First-principles data

compound & symmetry & system & lab value & functional & remark & bulk modulus [GPa] \\
\hline
tetragonal GaAlBi$_{2}$ & P$\bar{4}$m2, no. 115 & - & - & optB88-vdW & - & 36 \\
hexagonal ScN & P6$_{3}$mc, no. 186 & on the lattice of InN & ScN (Fm-3m): bulk modulus = 221 GPa (powder, synchrotron XRD in a diamond anvil cell to 53.9 GPa) & PBEsol & - & 101 \\
fcc In & - & - & In (I4/mmm): bulk modulus = 39.1 GPa (piston-cylinder compression) & PBE & - & 35 \\
face-centered cubic Al & - & - & bulk modulus = 70 GPa (typical value) & PBE & - & 80 \\
trigonal InGaN$_{2}$ & P3m1, no. 156 & - & - & LDA & - & 158 \\
cubic NbTaCo$_{4}$ & F$\bar{4}$3m, no. 216 & - & - & SevenNet-0 (machine-learned potential) & - & 208 \\
orthorhombic Fe$_{2}$PtNi & Cmmm, no. 65 & - & - & SevenNet-0 (machine-learned potential) & - & 112 \\
tetragonal IrCuAl$_{4}$ & P4/mmm, no. 123 & - & - & MACE-MPA-0 (machine-learned potential) & - & 118 \\
cubic MoNiSi & F$\bar{4}$3m, no. 216 & on the lattice of NbNiSi & - & PBEsol & - & 165 \\
rhombohedral Pb$_{5}$C$_{4}$Ge & R3m, no. 160 & - & - & PET-OMAD-S (machine-learned potential) & - & 72 \\
Pd & Fm-3m & - & bulk modulus = 193.06 GPa (cubic, 298 K) & AM05 & - & 205 \\
Al5InN4As2 & Cm & - & - & PET-OMat-S (machine-learned potential) & - & 112 \\
LiMgSb & P4/nmm & - & - & PBEsol & - & 43 \\
orthorhombic Sr$_{2}$ZrSnO$_{6}$ & Pmm2, no. 25 & - & - & rigid-ion Morse (force field) & doubtful & 168 \\
B4 MgO & - & on the lattice of ZnO & unstrained MgO (periclase, Fm-3m): bulk modulus = 163 GPa & SevenNet-0 (machine-learned potential) & - & 105 \\
SnSi3C4 & Amm2 & - & - & GFN1-xTB (tight binding) & - & 194 \\
rhombohedral ScMnNi$_{4}$In$_{2}$ & R$\bar{3}$m, no. 166 & - & - & MACE-MPA-0 (machine-learned potential) & - & 121 \\
trigonal Cd$_{3}$Hg$_{3}$Se$_{2}$Te$_{4}$ & P3m1, no. 156 & - & - & Stillinger-Weber (force field) & - & 46 \\
tetragonal PbSrGe$_{2}$O$_{6}$ & P4/mmm, no. 123 & - & - & r2SCAN & - & 193 \\
tetragonal MgGeAs$_{2}$ & I$\bar{4}$2d, no. 122 & - & - & r2SCAN+D3(BJ) & - & 63 \\
tetragonal LaLiGa$_{3}$ & I$\bar{4}$m2, no. 119 & - & - & PET-MAD-S 1.6 (machine-learned potential) & - & 63 \\
rhombohedral Ga$_{3}$InSb$_{4}$ & R3m, no. 160 & - & - & MACE-MPA-0 (machine-learned potential) & - & 46 \\
orthorhombic PtRu$_{5}$ & Pmmm, no. 47 & - & - & PET-OMat-S (machine-learned potential) & - & 284 \\
NbP & P-6m2 & - & NbP (I41md): bulk modulus = 207 GPa (synchrotron XRD in a diamond anvil cell) & PBEsol & - & 200 \\
rhombohedral GaBNSb & R3m, no. 160 & - & - & SevenNet-0 (machine-learned potential) & - & 48 \\
orthorhombic SrMgO$_{2}$ & Pnma, no. 62 & - & - & MACE-MPA-0 (machine-learned potential) & - & 78 \\
monoclinic In$_{2}$TlAlSbAs$_{3}$ & Cm, no. 8 & - & - & MACE-MPA-0 (machine-learned potential) & - & 48 \\
hexagonal FeSe & P63/mmc & - & FeSe (P4/nmm): bulk modulus = 31 GPa (high-resolution neutron powder diffraction) & PET-OMat-S (machine-learned potential) & - & 103 \\
Al3As2Sb & P3m1 & - & - & PET-OMat-S (machine-learned potential) & - & 59 \\
rhombohedral GaAl$_{3}$Sb$_{2}$As$_{2}$ & R3m, no. 160 & - & - & PBEsol & - & 59 \\
rhombohedral Ru$_{4}$Ge$_{3}$Si & R3, no. 146 & - & - & PET-OMat-S (machine-learned potential) & - & 172 \\
B11 ZrAg & P4/nmm & - & - & PBEsol & - & 121 \\